DFT results

Calculations on orthorhombic CaCrOTe (Pmn2_1, No. 31) with AM05 yield a net spin moment of 0.0 μB per atom. Calculations on tetragonal Ta5Ru3 (P4/mmm, No. 123) with LDA yield a formation energy per atom of -0.2 eV atom⁻¹. With r2SCAN+rVV10, we obtain for rhombohedral SnGeSSe (R3m, No. 160) an electron effective mass m* of 0.29 m_e. Calculations on pyrochlore lutetium titanate (-0.5% biaxial strain in the (001) plane) with PBEsol yield an average volume per atom of 11 Å^3/atom. With r2SCAN+rVV10, we obtain for PbSiO4 (P2/c) a formation energy per atom of -1.9 eV atom⁻¹. Calculations on monoclinic Ba8Zn3Cd (C2/m, No. 12) with HISS yield a D(E) averaged from about 0.4 eV below to about 0.4 eV above EF of 0.864 states/eV per atom and an enthalpy of mixing ΔH_mix from the I4/mmm end members Ba2Zn and Ba2Cd of 2.465 meV/atom. With HSE06, we obtain for rhombohedral Al5N2P3 (R3m, No. 160) a calculated min. direct gap of 0.748 eV. Calculations on hexagonal HfCoP (P-62m, No. 189) with TPSS yield a calculated energy gap of 0.0 eV. Calculations on trigonal SrMgAu2Zn2 (P-3m1, No. 164) with r2SCAN yield an average volume per atom of 21 Å^3/atom. With PBEsol, we obtain for trigonal BaInGeH (P3m1, No. 156) a lowest optical phonon frequency at Γ (imaginary shown as negative) of 92.67 cm-1. With HSE06, we obtain for Te (P3121) (+0.5% uniaxial strain along [0001]) an average volume per atom of 36 Å^3/atom. As measured, unstrained Te (P3121) has a volume of 33.99 Å³/atom (diffraction). With PBEsol, we obtain for tetragonal CdHgS2 (I-42d, No. 122) a formation energy per atom of -0.4 eV atom⁻¹. Calculations on tetragonal AgCu2SbTe4 (I-42m, No. 121) (+1.5% biaxial strain in the (110) plane, other dimensions held) with r2SCAN yield an average nearest-neighbour interatomic distance of 2.649 Å, a shortest center-to-vertex distance in the Te coordination polyhedron of 2.588 Å and a maximum distance from Te to its first-shell neighbors of 2.847 Å. Calculations on NiAs-type MgO (P63/mmc) with PBEsol yield an average volume per atom of 9 Å^3/atom. In the lab, MgO (Fm-3m) shows a volume of 9.35 Å³/atom (300 K, diffraction). With r2SCAN, we obtain for monoclinic BaSrCa2Au4Ag4 (C2/m, No. 12) an average volume per atom of 25 Å^3/atom. Calculations on cubic Ni3PdC (Pm-3m, No. 221) with HSE06 yield an average volume per atom of 11 Å^3/atom. With PBEsol, we obtain for rhombohedral Ba2Rh2Al (R-3m, No. 166) a lowest optical phonon frequency at Γ (imaginary shown as negative) of 35.22 cm-1. With TM, we obtain for monoclinic CaMg3Se4 (Cm, No. 8) (at 2 GPa) an average volume per atom of 25 Å^3/atom. With r2SCAN, we obtain for B2 CoAl (Pm-3m) a D(E) averaged from about 0.4 eV below to about 0.4 eV above EF of 0.433 states/eV per atom, a G_VRH of 137.9 GPa, an E_VRH of 336.3 GPa, an elastic stiffness c11 of 345.2 GPa, an elastic stiffness c12 of 127.2 GPa and an elastic stiffness c44 of 161.4 GPa. As measured, it has a Young's modulus of 294 GPa (B2). Calculations on orthorhombic Hf2VTiN4 (Pmm2, No. 25) with PBEsol+SOC yield a net spin moment of 0.1 μB per atom. With GLLB-SC, we obtain for tetragonal MgCd2S3 (I-4m2, No. 119) (+1% uniaxial strain along [001]) a calculated energy gap of 3.2 eV. Calculations on hexagonal Mg3Pd2CuGa3 (P-62m, No. 189) with LDA yield a calculated energy gap of 0.0 eV. Calculations on orthorhombic CsRb2MgCl5 (Immm, No. 71) with AM05 yield a calculated energy gap of 4.8 eV. Calculations on WC-type zirconium monosulfide (-1% biaxial strain in the (10-10) plane) with LDA (remark: without LO-TO splitting) yield a top zone-centre optical mode of 350 cm-1.